Calculations on half-Heusler lithium zinc phosphide (+1.5% [110] uniaxial strain) with HSE06@PBE yield a calculated band gap of 1.87 eV. When unstrained LiZnP (F-43m) is measured, the band gap is 2.04 eV (direct).
With DFT-PBE, we obtain for InGaO3 II (+0.5% [0001] uniaxial strain) a calculated band gap of 1.23 eV. Experimentally, unstrained InGaO3 (β-Ga2O3 type, C2/m) has a band gap of 3.3 eV (approximate).
With DFT (r2SCAN), we obtain for Ca3Pb intermetallic (space group No. 221) a calculated band gap of 0.00 eV.
Calculations on Al2Ga2P3As (space group Pm) (at 1.5 GPa) with GW (G0W0@PBE) yield a calculated band gap of 1.90 eV.
Calculations on PdInSn2 intermetallic (space group No. 164) with AM05 yield a calculated band gap of 0.00 eV.
With HSE06@PBE, we obtain for 6H-silicon carbide (biaxial ε∥ = -1%, (0001) plane) a calculated band gap of 2.89 eV. In experiments on unstrained SiC (6H, P63mc), the band gap is 2.86 eV (298 K, indirect).
Calculations on the molybdenum chromium selenide MoCrSe6 (space group No. 6) with DFT (LDA) yield a calculated band gap of 0.00 eV.
With GW (G0W0@PBEsol), we obtain for lanthanum niobate (LaNbO4) (space group No. 115) a calculated band gap of 2.57 eV. In the lab, LaNbO4 (monoclinic fergusonite, C2/c) shows a band gap of 4.35 eV (powder, UV-vis diffuse reflectance).
With AM05, we obtain for ordered In0.5Ga0.375Al0.125N (space group No. 6) (+4.5% [001]/[010] shear strain) a calculated band gap of 0.49 eV.
With DFT (r2SCAN), we obtain for the chromium telluride Cr3Te (space group No. 225) a calculated band gap of 0.00 eV.
Calculations on lithium tantalate (LiTaO3) (space group No. 63) with DFT (LDA) yield a calculated band gap of 3.53 eV. Experimentally, LiTaO3 (R3c) has a band gap of 4.7 eV.
With DFT-PBE, we obtain for the niobium tungsten silicide NbW3Si8 (space group No. 71) a calculated band gap of 0.00 eV.
With revPBE+D3(BJ), we obtain for Mg6ZnO7 (space group R-3m) a calculated band gap of 3.33 eV.
With PBE+D3(BJ), we obtain for aluminum chloride (AlCl3) (space group No. 12) (+2.4% biaxial strain in (001), no Poisson relaxation) a calculated band gap of 5.07 eV.
With DFT-PBE, we obtain for Mo4IrPt2Ag intermetallic (space group No. 25) (biaxial ε∥ = -0.75%, (001) plane) a calculated band gap of 0.00 eV.
With GW (G0W0@PBE), we obtain for silver nitrate (AgNO3) (space group No. 160) a calculated band gap of 4.21 eV.